First-principles data

DFT-PBEsol predicts that Sr2BeP2 (Cmc2_1) has a volume per atom of 23.8 Å³ per atom.

WC predicts that a (1 1 0)-oriented Hf2NiC surface (Cmcm) (t_film = 9.8 Å) has an E_vac − E_F of 2.89 eV.

DFT-PBEsol predicts that MgNi6In5 (C2/m) (remark: without LO-TO splitting) has a highest optical phonon frequency at Γ of 270 cm-1.

DFT-PBEsol gives a (0 1 0)-oriented BaPd2Al surface (Pmmn) (t_film = 10.4 Å) a surface formation energy of 1.11 J m⁻².

WC predicts that SnS (I4/m) has a theoretical band gap of 1.14 eV. In the lab, SnS (orthorhombic, Pnma) shows a band gap of 1.07 eV (ceramic).

r2SCAN-L predicts that a neutral Si-on-Li antisite in Li2SrSiO4 (I-42m) (32-atom cell) has a total spin magnetic moment of the cell of 1 Bohr magnetons and a highest spin magnetic moment among all atomic sites of 0.258 Bohr magnetons.

DFT (r2SCAN) predicts that Sn(Zn) in Mg6ZnAl (C2/m) (1/4 substitution) (remark: doubtful) has a substitutional energy of 0.05 eV.

DFT (r2SCAN) predicts that a (0 0 1)-oriented Ag2CuIn4 surface (C2/m) (t_film = 16.2 Å) has a density of states within about 0.2 eV of the Fermi energy of 0.424 states/eV per atom.

DFT (r2SCAN) predicts that Li6P2Te3Se5 (P1) has a m_h* (harmonic average over directions) of 0.952 m_e, a G_H of 9.40 GPa, a Young's modulus (Voigt–Reuss–Hill average) of 25.02 GPa, a highest Γ-point phonon frequency of the simulation cell of 431.7 cm-1, an enthalpy of mixing ΔH_mix from the Pmn21 end members Li3PSe4 and Li3PTe4 of 3.772 meV atom⁻¹ and a polycrystalline Poisson's ratio ν (Hill average) of 0.331.

HSE12+SOC predicts that MgScHfFe (P4mm) has a density of states within about 0.2 eV of the Fermi energy of 0.495 states/eV per atom and a mean Fermi speed of 4.753 10⁵ m/s.

DFT (LDA) gives Si(Ge)[0] (site 2 of 2) in Ge2Si3C3 (Pm) (32-atom simulation cell) a density of states within about 0.4 eV of the Fermi energy of 0.152 states/eV per atom.

HISS gives Fr2Ni3S4 (Fmmm) a theoretical minimum vertical band gap of 3.400 eV.

r2SCAN+rVV10 gives a (0 0 1)-oriented Sc2Ge surface (P4/nmm) (t_film = 7.4 Å) a theoretical band gap of 0.00 eV.

DFT (r2SCAN) gives Fe(Mn) in SrMnNiAs2 (I-4m2) (1/5 substitution) a unit cell dimension a of 4.013 Å, a unit-cell edge length c of 12.22 Å, a ⟨d_NN⟩ (dopant site, 4-fold coordination) of 2.344 Å and a per-atom volume change ΔV/V_0 of -0.659 %.

r2SCAN+rVV10 predicts that Se(Sb)[0] in Sn2Sb2Se5 (P-3m1) (36-atom cell, μ_i = μ_i(pure element)) has an E_f of 1.21 eV.

DFT (r2SCAN) gives a (11-20)-oriented ZrPtGe surface (P6_3mc) (t_film = 4.3 Å) an E_vac − E_F of 4.49 eV.

PBEsol+DMFT gives a (1 1 0)-oriented Pt3Ni2Au surface (P4/mmm) (t_film = 5.8 Å) a maximum dynamically screened moment of a d shell in the paramagnetic state of 0.555 Bohr magnetons, a max. instantaneous d moment of 1.078 Bohr magnetons and a quasiparticle mass renormalisation of 1.832.

hybrid DFT (HSE06) predicts that a (1 0 0)-oriented ZnO surface (Pnma) (t_film = 19.8 Å) has a theoretical band gap of 2.54 eV. In the lab, bulk ZnO (wurtzite, P63mc) shows a band gap of 3.37 eV (bulk).

DFT-PBEsol predicts that TlIn3Ga4C6 (Pm) has a volume per atom of 15.2 Å³ per atom.

SevenNet-l3i5 (machine-learned potential) predicts that Lu(In) (site 1 of 2) in bixbyite In2O3 (Ia-3) (1/16 substitution) has a substitutional energy of -5.08 eV.

hybrid DFT (HSE06) predicts that Ca2Mg6Y (P6/mmm) (remark: doubtful) has a density of states within about 0.2 eV of the Fermi energy of 0.627 states/eV per atom.

SCAN+rVV10 predicts that Hf(Sc) in ScMn2Ga4 (I4/mmm) (1/4 substitution) has a density of states within about 0.4 eV of the Fermi energy of 0.500 states/eV per atom, a spin polarisation near the Fermi level of -13.12 %, a total spin magnetic moment of the cell of 19.6 Bohr magnetons and a highest spin magnetic moment among all atomic sites of 2.844 Bohr magnetons.

DFT (LDA) predicts that a (0 1 0)-oriented GaAlNSb surface (Cc) (t_film = 3.7 Å) has an EA of 3.83 eV.

DFT-PBEsol predicts that a neutral As vacancy (3-fold site) in Sr3Cu4As4 (P-3m1) (33-atom cell) has a density of states within about 0.4 eV of the Fermi energy of 0.383 states/eV per atom.